DFT results

HSE12 predicts that InCd2AgSe2S2 (Fmm2, orthorhombic) has a calculated smallest direct gap of 1.781 eV.

HSE06+D3(BJ) predicts that ordered NaGaS0.5Te1.5 (P3m1, trigonal) has a volume of 28.6 Å³/atom.

r²SCAN gives YbCs2Cl4 (I4/mmm, tetragonal) ((001)-plane biaxial strain: +0.75%) a lowest optical phonon at the zone centre (negative if imaginary) of 37.27 cm⁻¹.

SCAN+rVV10 predicts that MgGeS2 (P6_3mc, hexagonal) has a volume of 22.4 Å³/atom.

HSE06+D3 gives CO2 (P4_2/mnm, tetragonal) (external pressure of 2 GPa) a calculated band gap of 8.42 eV.

GGA-PBEsol gives HgTe (F-43m) (remark: without LO-TO splitting) a highest zone-center phonon frequency of 109 cm-1. As measured, HgTe (zinc blende, F-43m) has a highest zone-centre phonon of 116 cm⁻¹ (film, 1.5 K, resonant Raman scattering).

HSE gives NiMo3 (Cmmm, orthorhombic) (remark: doubtful: it includes the strain energy of another functional's geometry) a formation energy of 0.13 eV/atom.

rVV10 predicts that Sb4Te4I3Cl (Cm) has a bulk modulus of 23 GPa.

HSE predicts that ordered Ga0.8Al0.2P (R3m, rhombohedral) has a calculated smallest direct gap of 2.691 eV.

mTASK predicts that ordered Ga0.4Al0.6N (R3m, rhombohedral) has a mean electron effective mass of 0.25 m_e.

r²SCAN gives AlCuTe2 (I-42d, tetragonal) ((001)-plane biaxial strain: -2.4%) a lowest optical phonon at the zone centre (negative if imaginary) of 60.24 cm⁻¹.

rVV10 gives MoZrHfTe6 (P3m1, trigonal) a formation energy of -0.50 eV/atom.

r²SCAN predicts that Föppl-structure LiO (+1.6% biaxial (10-10) strain at constant perpendicular cell length) has an energy relative to the unstrained cell of 1.564 meV/atom and a mean in-plane stress, positive in tension of 3.004 GPa.

optB88-vdW predicts that BiCa2Sb2 (Immm, orthorhombic) has a volume of 31.5 Å³/atom.

GGA-PBEsol predicts that Sr2ZrTiO6 (C2/m) has a formation energy of -3.34 eV/atom.

GGA-PBEsol gives Zn3Hg3Se4Te2 (Cm, monoclinic) (external pressure of 1 GPa) (remark: without LO-TO splitting) a highest zone-center phonon frequency of 215 cm-1.